First-principles data

PBE run on LaPd2As2 [I4/mmm, #139], +2% isotropic strain within the (001) plane finished: density of states within about 0.2 eV of the Fermi level = 0.338 states/eV per atom, energy relative to the unstrained cell = 4.952 meV/atom, mean in-plane stress, positive in tension = 1.968 GPa
r2SCAN run on MgCrPBr [Pmm2, #25], under +3% shear between [010] and [001] finished: density of states within about 0.2 eV of the Fermi level = 0.381 states/eV per atom, mean Fermi velocity = 2.949 10⁵ m/s, spin polarisation near the Fermi level = 100 %, largest spin moment on one atom = 3.714 μB
PBEsol+SOC run on BiTe [Fm-3m] finished: density of states within about 0.2 eV of the Fermi level = 0.574 states/eV per atom
optB88-vdW run on vanadium disulfide, two-dimensional (2D) nanosheet finished: density of states within about 0.2 eV of the Fermi level = 0.822 states/eV per atom, mean in-plane Young's modulus of the sheet = 89.75 N/m
PBEsol run on FePdB [Ima2, #46], lattice parameters set to FeCoB values finished: density of states within about 0.2 eV of the Fermi level = 0.715 states/eV per atom, spin polarisation near the Fermi level = -36.28 %, largest spin moment on one atom = 1.585 μB
r2SCAN run on Ag2CuSn [P3m1, #156] finished: density of states within about 0.2 eV of the Fermi level = 0.286 states/eV per atom, mean Fermi velocity = 11.13 10⁵ m/s
PW91 run on Pt3Zn3AlGe [Amm2, #38] finished: density of states within about 0.2 eV of the Fermi level = 0.354 states/eV per atom
rev-vdW-DF2 run on CaFeCO2 [P4/mmm], on the lattice of SrFeCO2 finished: density of states within about 0.2 eV of the Fermi level = 0.366 states/eV per atom, spin polarisation near the Fermi level = -9.71 %, largest spin moment on one atom = 2.006 μB
LDA run on Au5CuSn2 [Pmm2] finished: density of states within about 0.2 eV of the Fermi level = 0.297 states/eV per atom
PBEsol run on B2 MgAg finished: density of states within about 0.2 eV of the Fermi level = 0.275 states/eV per atom, mean Fermi velocity = 13.26 10⁵ m/s, melting point = 1083 K; vs experimental value: melting point 1093 K
rVV10 run on InB3N4 [P-6m2, #187] (remark: doubtful) finished: density of states within about 0.2 eV of the Fermi level = 0.136 states/eV per atom
r2SCAN run on RuAs [Pnma], -2% uniaxial strain along [001] finished: density of states within about 0.2 eV of the Fermi level = 0.773 states/eV per atom, energy relative to the unstrained cell = 2.874 meV/atom, uniaxial stress, positive in tension = -2.586 GPa